First-principles data

DFT (r2SCAN) gives Zn₅Pt₂Ca [#71] (remark: metallic, and in good metals electrons carry most of the heat) a bulk over shear modulus of 3.14, a longitudinal sound speed of 3.47 km/s, a transverse sound speed of 1.64 km/s, a mean sound speed of 1.85 km/s, a Debye temperature of 211 K and a minimum lattice thermal conductivity of 0.55 W/(m K).
DFT (r2SCAN) predicts that Ta₆LiO₁₅ [#26] (remark: metallic, and in good metals electrons carry most of the heat) has a bulk over shear modulus of 2.19, a longitudinal sound speed of 6.15 km/s, a transverse sound speed of 3.27 km/s, a mean sound speed of 3.66 km/s, a Debye temperature of 460 K and a minimum lattice thermal conductivity of 1.3 W/(m K).
DFT (r2SCAN) gives Zn₁₇Er₂ [#166] (remark: metallic, and in good metals electrons carry most of the heat) a bulk over shear modulus of 1.54, a longitudinal sound speed of 4.69 km/s, a transverse sound speed of 2.77 km/s, a mean sound speed of 3.07 km/s, a Debye temperature of 368 K and a minimum lattice thermal conductivity of 0.92 W/(m K).
DFT (r2SCAN) gives Mg6CuGa2 [P-62m] (remark: metallic, and in good metals electrons carry most of the heat) a bulk over shear modulus of 1.72, a longitudinal sound speed of 5.30 km/s, a transverse sound speed of 3.04 km/s, a mean sound speed of 3.37 km/s, a Debye temperature of 376 K and a minimum lattice thermal conductivity of 0.89 W/(m K).
r2SCAN+rVV10 predicts that Fe₂La₂I [#194] (remark: metallic, and in good metals electrons carry most of the heat) has a bulk over shear modulus of 1.80, a longitudinal sound speed of 3.67 km/s, a transverse sound speed of 2.07 km/s, a mean sound speed of 2.31 km/s, a Debye temperature of 230 K and a minimum lattice thermal conductivity of 0.49 W/(m K).
DFT (r2SCAN) predicts that Ga₅Ir₆Mn [#71] (remark: metallic, and in good metals electrons carry most of the heat) has a bulk over shear modulus of 2.59, a longitudinal sound speed of 4.87 km/s, a transverse sound speed of 2.46 km/s, a mean sound speed of 2.75 km/s, a Debye temperature of 342 K and a minimum lattice thermal conductivity of 0.94 W/(m K).
r2SCAN+rVV10 predicts that AuNdSb₂ [#129] (remark: metallic, and in good metals electrons carry most of the heat) has a bulk over shear modulus of 2.41, a longitudinal sound speed of 3.55 km/s, a transverse sound speed of 1.84 km/s, a mean sound speed of 2.05 km/s, a Debye temperature of 209 K and a minimum lattice thermal conductivity of 0.47 W/(m K).
r2SCAN+rVV10 gives La₂PI₂ [#164] (remark: metallic, and in good metals electrons carry most of the heat) a bulk over shear modulus of 1.85, a longitudinal sound speed of 3.00 km/s, a transverse sound speed of 1.68 km/s, a mean sound speed of 1.87 km/s, a Debye temperature of 170 K and a minimum lattice thermal conductivity of 0.33 W/(m K).
DFT (r2SCAN) predicts that Y₁₅LaO₂₄ [#5] has a bulk over shear modulus of 2.30, a longitudinal sound speed of 6.74 km/s, a transverse sound speed of 3.54 km/s, a mean sound speed of 3.95 km/s, a Debye temperature of 476 K and a minimum lattice thermal conductivity of 1.3 W/(m K).
DFT (r2SCAN) gives K2PtH4 [P42/mnm] a bulk over shear modulus of 2.02, a longitudinal sound speed of 2.85 km/s, a transverse sound speed of 1.56 km/s, a mean sound speed of 1.74 km/s, a Debye temperature of 197 K and a minimum lattice thermal conductivity of 0.48 W/(m K).
DFT (r2SCAN) predicts that ScY₂ [#8] (remark: metallic, and in good metals electrons carry most of the heat) has a bulk over shear modulus of 1.53, a longitudinal sound speed of 4.55 km/s, a transverse sound speed of 2.69 km/s, a mean sound speed of 2.98 km/s, a Debye temperature of 283 K and a minimum lattice thermal conductivity of 0.56 W/(m K).
Experiment gives BiMgK (P4/nmm) a Debye temperature of 212 K (single crystal, calorimetric, T^3 term of heat capacity). r2SCAN+rVV10 predicts that BiMgK [#129] has a bulk over shear modulus of 1.61, a longitudinal sound speed of 3.09 km/s, a transverse sound speed of 1.80 km/s, a mean sound speed of 2.00 km/s, a Debye temperature of 185 K and a minimum lattice thermal conductivity of 0.36 W/(m K).
DFT (r2SCAN) predicts that CoCeGe₃ [#107] (remark: metallic, and in good metals electrons carry most of the heat) has a bulk over shear modulus of 1.84, a longitudinal sound speed of 4.80 km/s, a transverse sound speed of 2.69 km/s, a mean sound speed of 3.00 km/s, a Debye temperature of 340 K and a minimum lattice thermal conductivity of 0.82 W/(m K).
DFT (r2SCAN) gives Cu₂Sr₂O₅ [#55] a bulk over shear modulus of 1.91, a longitudinal sound speed of 6.08 km/s, a transverse sound speed of 3.38 km/s, a mean sound speed of 3.76 km/s, a Debye temperature of 486 K and a minimum lattice thermal conductivity of 1.3 W/(m K).
DFT (r2SCAN) gives Au2O2(SO4) [Pc] a bulk over shear modulus of 1.80, a longitudinal sound speed of 3.36 km/s, a transverse sound speed of 1.90 km/s, a mean sound speed of 2.11 km/s, a Debye temperature of 264 K and a minimum lattice thermal conductivity of 0.70 W/(m K).
DFT (r2SCAN) predicts that RuZr₂ [#123] (remark: metallic, and in good metals electrons carry most of the heat) has a bulk over shear modulus of 2.03, a longitudinal sound speed of 5.33 km/s, a transverse sound speed of 2.91 km/s, a mean sound speed of 3.24 km/s, a Debye temperature of 361 K and a minimum lattice thermal conductivity of 0.87 W/(m K).